First-principles data

Task: estimate the r²SCAN result for RuCoPbO6 [P312].
Answer: D(E) averaged from about 0.2 eV below to about 0.2 eV above EF 0.283 states/eV per atom, spin polarization near the Fermi level 78.11 % and maximum local spin moment 1.001 μB

Q: What does r²SCAN give for ScV5 [Cmmm] (on the lattice of ScMo5)?
A: The D(E) averaged from about 0.2 eV below to about 0.2 eV above EF is 1.514 states/eV per atom.

Task: estimate the WC result for LaRuIn5 [P4/mmm].
Answer: D(E) averaged from about 0.2 eV below to about 0.2 eV above EF 0.417 states/eV per atom

Task: estimate the GFN1-xTB (tight binding) result for Zr2S [P-3m1].
Answer: D(E) averaged from about 0.2 eV below to about 0.2 eV above EF 3.746 states/eV per atom and average band velocity magnitude at EF 0.633 10⁵ m/s

Q: What does optB88-vdW give for AgInSe2 [R-3m] (-0.75% biaxial strain in the (11-20) plane)?
A: The D(E) averaged from about 0.2 eV below to about 0.2 eV above EF is 0.340 states/eV per atom and the average band velocity magnitude at EF is 4.064 10⁵ m/s.

Q: What does WC give for Zr2PdSi2 [P4/mbm]?
A: The D(E) averaged from about 0.2 eV below to about 0.2 eV above EF is 0.409 states/eV per atom.

Task: estimate the MVS result for Pt6InSi [P4/mmm].
Answer: D(E) averaged from about 0.2 eV below to about 0.2 eV above EF 0.496 states/eV per atom

Q: What does HSE give for HfNbCu [P4/nmm]?
A: The D(E) averaged from about 0.2 eV below to about 0.2 eV above EF is 0.640 states/eV per atom, the Hill shear modulus is 55.33 GPa, the Young's modulus (Voigt–Reuss–Hill average) is 146.5 GPa, the elastic stiffness constant C11 is 207.2 GPa, the elastic stiffness constant C12 is 93.36 GPa and the elastic stiffness constant C13 is 103.9 GPa.

Measurements on unstrained In (I4/mmm) find a plasma energy of 10.9 eV (unrestricted Drude plus two-Lorentz fit).
Task: estimate the r²SCAN result for body-centered tetragonal In (-0.8% uniaxial strain along [110]).
Answer: D(E) averaged from about 0.2 eV below to about 0.2 eV above EF 0.409 states/eV per atom, average band velocity magnitude at EF 16.45 10⁵ m/s, direction-averaged Drude plasma frequency 10.67 eV, product of resistivity and electron mean free path, averaged over directions 7.367 10⁻¹⁶ Ω m², strain energy per atom 0.309 meV per atom and σ_uniaxial (tensile > 0) -0.456 GPa

Q: What does rMS-RPBEl give for InGa2PSb2 [P3m1] (at 6 GPa)?
A: The D(E) averaged from about 0.2 eV below to about 0.2 eV above EF is 0.078 states/eV per atom.

Task: estimate the rVV10 result for Y3B2 [R-3m] (on the lattice of Y3C2).
Answer: D(E) averaged from about 0.2 eV below to about 0.2 eV above EF 1.217 states/eV per atom

Q: What does r2SCAN+SOC give for Ta3AsP2 [P-6m2]?
A: The D(E) averaged from about 0.2 eV below to about 0.2 eV above EF is 0.136 states/eV per atom.

Q: What does WC give for CaPd2SiAs [I4mm]?
A: The D(E) averaged from about 0.2 eV below to about 0.2 eV above EF is 0.499 states/eV per atom.

Task: estimate the LAK result for LaScSb [I4/mmm].
Answer: D(E) averaged from about 0.2 eV below to about 0.2 eV above EF 1.225 states/eV per atom

Q: What does HSE12 give for Ta5Rh [P4/mmm]?
A: The D(E) averaged from about 0.2 eV below to about 0.2 eV above EF is 0.569 states/eV per atom, the Hill shear modulus is 72.65 GPa, the Young's modulus (Voigt–Reuss–Hill average) is 197.0 GPa, the elastic stiffness constant C11 is 294.1 GPa, the elastic stiffness constant C12 is 221.5 GPa and the elastic stiffness constant C13 is 176.3 GPa.

Task: estimate the v2-sregTM result for HfNbV2C4 [P2/m] (on the lattice of HfNbTi2C4).
Answer: D(E) averaged from about 0.2 eV below to about 0.2 eV above EF 0.494 states/eV per atom

Q: What does SCAN give for WN [P-62m]?
A: The D(E) averaged from about 0.2 eV below to about 0.2 eV above EF is 0.784 states/eV per atom.

Task: estimate the PBEsol+SOC result for TiCrMo [Imma].
Answer: D(E) averaged from about 0.2 eV below to about 0.2 eV above EF 0.606 states/eV per atom

Task: estimate the SOGGA result for BaCo2Ge2 [I4/mmm].
Answer: D(E) averaged from about 0.2 eV below to about 0.2 eV above EF 0.404 states/eV per atom

Task: estimate the HSE result for AgRh2Si [P4/mmm].
Answer: D(E) averaged from about 0.2 eV below to about 0.2 eV above EF 0.334 states/eV per atom and average band velocity magnitude at EF 6.582 10⁵ m/s

Q: What does LDA give for In2NAs [P-4m2] (-2.4% biaxial strain in the (001) plane, other dimensions held)?
A: The D(E) averaged from about 0.2 eV below to about 0.2 eV above EF is 0.206 states/eV per atom, the average band velocity magnitude at EF is 3.138 10⁵ m/s, the strain energy per atom is 15.45 meV per atom and the average in-plane stress (tensile positive) is -5.200 GPa.

Task: estimate the LDA result for Hf4PtPd [P4/mmm] (+2.4% uniaxial strain along [001]).
Answer: D(E) averaged from about 0.2 eV below to about 0.2 eV above EF 0.542 states/eV per atom and σ_uniaxial (tensile > 0) 2.133 GPa

Q: What does r²SCAN give for L10 VPt (+2% uniaxial strain along [001])?
A: The D(E) averaged from about 0.2 eV below to about 0.2 eV above EF is 0.636 states/eV per atom, the average band velocity magnitude at EF is 4.927 10⁵ m/s, the strain energy per atom is 6.553 meV per atom and the σ_uniaxial (tensile > 0) is 7.427 GPa.

Task: estimate the r2SCAN-L result for MoNb2TaC4 [Pmmm].
Answer: D(E) averaged from about 0.2 eV below to about 0.2 eV above EF 0.430 states/eV per atom